First-principles data

Formula & Space group & System & Theory & Remark & Result & measured \\
\hline
CuCd2InSe4 & I-42m, no. 121 & - & r2SCAN+rVV10 & - & enthalpy of formation -0.62 eV atom⁻¹ & - \\
NaCoGeO4 & P21/m, no. 11 & - & r²SCAN & - & enthalpy of formation -1.75 eV atom⁻¹ & - \\
Cu2CdP8 & P1 & - & perturbation theory (r2SCAN) & - & ion-clamped dielectric constant passed to AMSET 12.5 & - \\
V5P3N & P63/mcm, no. 193 & - & r²SCAN & - & density 5.84 g/cm^3; energy above the lowest-energy combination of other phases 97 meV atom⁻¹; cohesive energy per atom 5.19 eV atom⁻¹; total density of states (TDOS) at EF 0.59 per eV per atom & - \\
In5As3P2 & C2 & - & r2SCAN+rVV10 & - & density 5.29 g/cm^3; energy above the lowest-energy combination of other phases 2 meV atom⁻¹; cohesive energy per atom 3.31 eV atom⁻¹ & - \\
GaAlSb2 & I-42d & - & HSE & - & calculated minimum direct band gap 1.57 eV & - \\
ZnSi2O5 & Cccm, no. 66 & - & r2SCAN, of the electrons alone, at long wavelengths & - & Δn 0.046; refractive index 1.540 & - \\
Mn3Ni2Rh (10-10) surface & P-3m1, no. 164 & - & r²SCAN & - & work function φ 4.07 eV & - \\
RuWO4 & Pnc2, no. 30 & - & r2SCAN+U & - & magnetic moment 0.00 Bohr magnetons per atom & - \\
LaOs2B2 & Fddd, no. 70 & - & r²SCAN & - & enthalpy of formation -0.52 eV atom⁻¹ & - \\
ThCr2Si2-type BaRu2As2 & - & - & r²SCAN & - & density 7.51 g/cm^3; energy above the lowest-energy combination of other phases -162 meV atom⁻¹; total density of states (TDOS) at EF 0.34 per eV per atom & - \\
ZnCoS2 & P-4m2, no. 115 & temperature: 300 & Boltzmann equation in r2SCAN & without scattering by spins & mean phonon thermal conductivity at 300 K calculated with the r2SCAN functional 43.0 W/m·K; lowest directional κL at 300 K (r2SCAN, phonon BTE) 40.37 W/m·K; anisotropy factor κ_lat(max)/κ_lat(min) at T = 300 K from the BTE with the r2SCAN meta-GGA 1.10 & - \\
Ag2ZnSiSe4 & I-4, no. 82 & - & r2SCAN with the gap of HSE06, with independent particles & - & imaginary part of the film's refractive index at 248 nm 1.38; 248 nm refractive index (RI) of the film 2.85 & - \\
In7Sb3Te6 & F222, no. 22 & - & HSE & - & enthalpy of formation -0.34 eV atom⁻¹ & - \\
Ag3Au3Ta2Te8 (11-20) surface & R3m, no. 160 & - & r2SCAN+rVV10 & - & surface formation energy 0.53 J m⁻² & - \\
Ca4Sn3S5 & I4/mmm, no. 139 & - & r2SCAN+rVV10 & - & enthalpy of formation -1.57 eV atom⁻¹ & - \\
Li3BiTe & I4/mmm & - & r2SCAN+rVV10 & - & enthalpy of formation -0.80 eV atom⁻¹ & - \\
FeAuO2 & P63/mmc, no. 194 & - & r2SCAN+U & - & maximum magnetic moment on an individual atom 3.99 Bohr magnetons; Js 0.00 T; energy gain of the FM state over the most stable alternative spin configuration -15 meV per magnetic atom & - \\
GaAsO4 (110) surface & I41md, no. 109 & - & r²SCAN & - & surface formation energy 0.82 J m⁻² & - \\
BaSr2SnSeS3 & Cm & - & r2SCAN+rVV10 & - & magnetic moment 0.00 Bohr magnetons per atom & - \\
PbBi4Sb4Se & I4 & - & r2SCAN+rVV10 & - & density 8.36 g/cm^3; energy above the lowest-energy combination of other phases 61 meV atom⁻¹; cohesive energy per atom 2.80 eV atom⁻¹; total density of states (TDOS) at EF 0.02 per eV per atom & - \\
HgZn3BeSe5 (3-10) surface & P1, no. 1 & - & r2SCAN+rVV10 & - & surface formation energy 0.52 J m⁻² & - \\
Cu3ZnGa3 & R3m, no. 160 & - & r2SCAN, from the Fermi surface & - & average plasma frequency 7.79 eV & - \\
BaZrN2 & P4/nmm, no. 129 & - & B3LYP & - & calculated Eg 2.60 eV & band gap = 1.97 eV (polycrystal, optical absorption edge) \\